Calculated properties

* Ca4Pd3Ga intermetallic [Pmm2]: r2SCAN meta-GGA volume 24.3 Å³ per atom
* K2ZrF6 (potassium zirconium fluoride) [Cmcm]: r2SCAN meta-GGA volume 14.4 Å³ per atom; vs measured: volume = 14.46 Å³/atom (diffraction)
* CsRb2GaBi2 intermetallic [Ibam]: r2SCAN+rVV10 volume 44.4 Å³ per atom
* Pd8Ga2Ge (palladium gallium germanide) [C2/m]: r2SCAN meta-GGA volume 15.2 Å³ per atom
* PbUBr6 [C2/c]: r2SCAN+rVV10 volume 36.9 Å³ per atom
* Rh4Pt2In2B (rhodium platinum indium boride) [I4/mmm]: r2SCAN meta-GGA volume 14.6 Å³ per atom
* Ta3V2Ge3 (tantalum vanadium germanide) [P63/mcm]: r2SCAN meta-GGA volume 15.3 Å³ per atom
* Au2RuBr6 [C2/c]: r2SCAN+rVV10 volume 28.0 Å³ per atom
* Gd(NH3)Br3 [P-1]: r2SCAN+rVV10 volume 21.2 Å³ per atom
* Ca2Os2Si2C [C2/m]: r2SCAN meta-GGA volume 17.4 Å³ per atom
* K3BP2 [C2/c]: r2SCAN+rVV10 volume 28.3 Å³ per atom; vs measured: volume = 29.20 Å³/atom (diffraction)
* NaAgGaF6 (sodium silver gallium fluoride) [P42nm]: r2SCAN meta-GGA volume 13.0 Å³ per atom
* Na2NiOsO6 (sodium nickel osmium oxide) [P21/c]: r2SCAN+U volume 10.8 Å³ per atom
* Sc2Cu2P3 (scandium copper phosphide) [C2/m]: r2SCAN meta-GGA volume 15.9 Å³ per atom
* CsCeGeSe4 [P21]: r2SCAN+rVV10 volume 31.6 Å³ per atom
* C7H15BrN2O [P21]: r2SCAN+rVV10 volume 9.7 Å³ per atom
* TiAu9 intermetallic [C2/m]: r2SCAN meta-GGA volume 17.3 Å³ per atom
* Y3RhGa3Si2 (yttrium rhodium gallium silicide) [P-62m]: r2SCAN meta-GGA volume 19.1 Å³ per atom
* RbIrO3 [Cmcm]: r2SCAN meta-GGA volume 13.9 Å³ per atom
* C18H26CuN4O4S2 [P-1]: r2SCAN+rVV10 volume 8.8 Å³ per atom
* Ca2InBi6 [C2/m]: r2SCAN+rVV10 volume 30.9 Å³ per atom
* La3PtCu intermetallic [C2/m]: r2SCAN meta-GGA volume 28.6 Å³ per atom
* LiNbOsAl intermetallic [F-43m]: r2SCAN meta-GGA volume 14.6 Å³ per atom
* Er5Ge3C [P63/mcm]: r2SCAN meta-GGA volume 21.5 Å³ per atom
* Cs3Be2Br8 (cesium beryllium bromide) [R-3m]: r2SCAN+rVV10 volume 33.8 Å³ per atom
* SrFe2(SeO3)4 [P2/m]: r2SCAN+U volume 14.5 Å³ per atom
* Ba2ScZn3Sn4 [P-4m2]: r2SCAN meta-GGA volume 26.9 Å³ per atom
* PtIn5 [I4/mcm]: r2SCAN meta-GGA volume 23.1 Å³ per atom
* Ca3NCl3 [P21/m]: r2SCAN meta-GGA volume 22.4 Å³ per atom
* VCrRhPt intermetallic [I-4m2]: r2SCAN meta-GGA volume 13.9 Å³ per atom
* LaPdGa intermetallic [P-62m]: r2SCAN meta-GGA volume 21.7 Å³ per atom
* LiPdGa2 intermetallic [Fm-3m]: r2SCAN meta-GGA volume 14.2 Å³ per atom; vs measured: volume = 13.87 Å³/atom (diffraction)